Benchmark for langasite-type Ba3Fe3TaSi2O14

Curie-Weiss temperature
- calculated, r2SCAN+U: -118 K
- measured: -160 K (from the magnetic susceptibility)